Simulation summary

AlPO4 in I-4, tetragonal by r2SCAN+rVV10 → calculated band gap 6.52 eV; vs measured: AlPO4 (phase not stated): optical gap 8.1 eV
InGa5Sb6 in P3m1, trigonal, biaxial ε∥ = -3%, (10-10) plane by mBEEF → calculated band gap 0.00 eV
MoCu2 in Fd-3m, cubic, constrained to the MoNi2 lattice by MS2 → calculated band gap 0.00 eV
B4P3Sb in Amm2 by GFN1-xTB (tight binding) → calculated band gap 1.03 eV
ordered Ca2Sn0.5Ge0.5P2 in Cm, monoclinic by SCAN → calculated band gap 0.34 eV
NaCsTe in F-43m, cubic by HSE06 hybrid DFT → calculated band gap 2.37 eV
ordered Cd0.5Zn0.5Se in I-42d, tetragonal by GW (G0W0@r2SCAN) → calculated band gap 1.97 eV; vs measured: Cd0.5Zn0.5Se (alloy, F-43m): band gap 2.1 eV (experimental value quoted from Adachi's 2009 compilation)
BaMgN12 in F222, orthorhombic by HSE06 hybrid DFT → calculated band gap 4.41 eV
AsSeCl in P3m1, trigonal by MS0 → calculated band gap 1.41 eV
alpha-Ga2O3 in R-3c, rhombohedral by HSE06 hybrid DFT → calculated band gap 4.63 eV; vs measured: band gap 5.1 eV (α, corundum)
YInGe2O7 in C2, monoclinic, biaxial ε∥ = +1%, (001) plane by HISS → calculated band gap 5.70 eV
ordered In0.25Ga0.75P0.75Sb0.25 in P3m1, trigonal, P = 3 GPa by HSE06 hybrid DFT → calculated band gap 0.38 eV
Mg3Sc4Rh in P4/mmm, tetragonal by r2SCAN+rVV10 → calculated band gap 0.00 eV
AsOBr in P4/nmm, tetragonal by DD-RSH-CAM → calculated band gap 2.40 eV
ordered Cs0.5K0.5InO in Cm, monoclinic, shear strain of +2.4% between the [001] and [010] directions by HSE06 hybrid DFT → calculated band gap 1.25 eV
ordered Hf0.75Ti0.25O2 in P-43m, cubic by DD-r2SCANH → calculated band gap 5.58 eV
Sr2Zn2In2Cd3Ga in C2, monoclinic by HSE06 hybrid DFT → calculated band gap 0.00 eV
SrTiSb in I4/mmm, tetragonal, +1% equibiaxial strain in (110), other strain components zero by HSE06 hybrid DFT → calculated band gap 0.00 eV
V3Nb3Ir2 in R32, rhombohedral by r2SCAN meta-GGA → calculated band gap 0.00 eV
HgSc2Se2Te2 in C2, monoclinic, +3% equibiaxial strain in (001), other strain components zero by r2SCAN0 → calculated band gap 2.61 eV
VFeRhPt in Pmmm, orthorhombic, uniaxially strained by +1% along [001] by GGA-PBEsol (remark: doubtful) → calculated band gap 0.00 eV
GeSi2 in P3m1, trigonal, uniaxially strained by -2.4% along [0001] by GLLB-SC → calculated band gap 0.67 eV
ZrSi in Pm-3m, cubic by r2SCAN meta-GGA → calculated band gap 0.00 eV; vs measured: ZrSi (B27, Pnma): band gap 0 eV (metallic, no gap)
YIrAl in P-62m by TM → calculated band gap 0.00 eV
BaYAgS2Te in Cmcm, orthorhombic by HSE06 hybrid DFT → calculated band gap 1.58 eV
AgHg2GaSe2S2 in Fmm2, orthorhombic by GW (G0W0@HSE06) → calculated band gap 0.89 eV
CaZn3Te4 in P-4m2 by r2SCAN meta-GGA → calculated band gap 1.67 eV
SrHfO3 in Cmcm, orthorhombic, biaxial ε∥ = +1.5%, (001) plane by GGA-PBEsol → calculated band gap 2.93 eV; vs measured: unstrained SrHfO3 (cubic perovskite, Pm-3m): band gap 6.1 eV
Zn3Ru in P63/mmc, hexagonal by HSE06 hybrid DFT → calculated band gap 0.00 eV
Ca2SnSe2S in Imm2, orthorhombic, biaxial ε∥ = +1.5%, (001) plane by HSE06 hybrid DFT → calculated band gap 1.80 eV
ZnAl2Se4 in P-42m, tetragonal by WC → calculated band gap 1.92 eV; vs measured: ZnAl2Se4 (I-4): band gap 3.52 eV (13 K, optical energy gap)
ordered Mg0.4Cd0.6S in Imm2, orthorhombic by mBJ → calculated band gap 3.11 eV